With DFT-PBE, we obtain for Au₄PbBi (F4̄3m) (+1.6% biaxial strain in the (001) plane) a density of states within about 0.2 eV of the Fermi level of 0.356 states/eV per atom and a mean in-plane stress, positive in tension of 0.794 GPa.
With DFT-PBE, we obtain for ordered AlP₀.₅As₀.₅ (P3m1) (at 0.5 GPa) a change in volume of -0.659 %.
Calculations on Cu₂SnS₃ (Cm) (Imm2 order) with DFT-PBEsol yield a volume of 20 Å³/atom. Measurements on Cu2SnS3 (Cc) find a volume of 20.06 Å³/atom (293 K, diffraction).
With DFT (LDA), we obtain for an ultrathin sheet of V₃GeSe₈ (+2.4% biaxial strain in its plane) (remark: doubtful) a work function of 5.5 eV.
With DFT-r2SCAN, we obtain for PbZrO3 (Amm2) a density of 7.832 g/cm³, a mean distance to the nearest neighbour of 2.102 Å, a lattice constant a of 4.138 Å, a lattice constant b of 5.895 Å and a lattice constant c of 6.022 Å. Experimentally, it has a = 4.134, b = 5.89, c = 5.897 Å (diffraction, on the paper's own axes). Experimentally, PbZrO3 (Pbam) has a density of 8.3 g/cm³.
Calculations on PtAu (P6̄m2) (+0.75% biaxial strain in the (0001) plane) with EAM (force field) (remark: without LO-TO splitting) yield a highest zone-center phonon of 140 cm-1.
Calculations on HfZr₂SnS₈ (C2/m) (+3% biaxial strain in the (001) plane) with DFT-PBE yield a volume of 25 Å³/atom.
Calculations on Cd₂Zn₃Se₄Te (Imm2) (-1.5% biaxial strain in the (001) plane) with HSEsol yield a computed smallest direct gap of 1.236 eV.
Calculations on Mg₄PbSiO₈ (F4̄3m) (+3% biaxial strain in the (111) plane) with MACE-MPA-0 (machine-learned potential) yield a volume of 12 Å³/atom.
Calculations on BaPbOS (R3m) with SevenNet-l3i5+D3(BJ) (machine-learned potential) yield a formation energy of -1.6 eV/atom.
With HSE06@PBE, we obtain for ordered Sn₀.₅Ge₂.₅N₄ (I4̄) a computed band gap of 2.7 eV.
With DFT-PBE, we obtain for ordered Mg₀.₅Zn₀.₅Te (P4̄m2) (+2.4% biaxial strain in the (110) plane) a strain normal to the (110) plane of -2.976 %.